Task: estimate the rVV10 result for monoclinic C10H10F4N2Pt in C2/m.
Answer: density 2.746 g/cm³, mean distance to the nearest neighbour 1.261 Å, lattice constant a 10.33 Å, lattice constant b 10.06 Å, lattice constant c 6.103 Å and β of the conventional cell 125.0 °

Task: estimate the r2SCAN result for monoclinic In5Te6 in C2/m ((010)-plane biaxial strain: -1.5%).
Answer: longest distance from Te to its first shell of neighbours 3.118 Å and strain normal to the (010) plane 1.170 %

Q: What does HSE06 give for tetragonal lead zinc tungstate (Pb2ZnWO6) in I4/m (pressurized to 3 GPa)?
A: The volume is 13 Å³ per atom.

Task: estimate the r²SCAN+SOC result for tetragonal Fe2CrCSn in P4/mmm (+2% (001) biaxial strain, out-of-plane dimension fixed).
Answer: density of states within about 0.2 eV of the Fermi level 0.797 states/eV per atom, largest spin moment on one atom 1.979 μB and largest orbital moment on one atom, in size 0.042 μB

Task: estimate the r2SCAN result for cubic Hf6SnSi in Pm-3.
Answer: bulk modulus 119 GPa

Q: What does PBEsol give for tetragonal Ba5SrLa2Sn8 in I4/mmm?
A: The volume is 34 Å³ per atom.

Q: What does vdW-DF give for monoclinic C4H8N2Se4 in C2/m?
A: The calculated band gap is 0.4 eV.

Q: What does MS1 give for orthorhombic Ir2AlB in Cmcm?
A: The calculated band gap is 0.0 eV.

Q: What does PBEsol give for cubic TaNi3 in Pm-3m (fixed TaRh3 cell)?
A: The magnetic moment is 0.2 μB per atom.

Experimentally, C22H12S4 (P-1) has a = 5.929, b = 7.85, c = 18.07 Å (single crystal, 93.2 K, single-crystal X-ray diffraction, on the paper's own axes).
Q: What does HSE06+D3 give for triclinic C22H12S4 in P-1 (pressurized to 4 GPa)?
A: The lattice constant a is 5.628 Å, the lattice constant b is 7.191 Å, the lattice constant c is 17.73 Å, the density is 1.896 g/cm³, the mean distance to the nearest neighbour is 1.226 Å and the shortest distance from S to its first shell of neighbours is 1.721 Å.

In the lab, TiRh (P4/mmm) shows a volume of 14.95 Å³/atom (diffraction).
Q: What does PET-MAD-S 1.6 (machine-learned potential) give for tetragonal TiRh in P4/mmm?
A: The volume is 15 Å³ per atom.

Q: What does PET-OMAD-S+D3(BJ) (machine-learned potential) give for rhombohedral C4Cl3CoO4Ge in R3?
A: The shear modulus (Hill average) is 3.51 GPa, the Young's modulus (Hill average) is 9.13 GPa, the elastic constant C11 is 13.23 GPa, the elastic constant C12 is 7.84 GPa, the elastic constant C13 is 2.09 GPa and the elastic constant C33 is 19.00 GPa.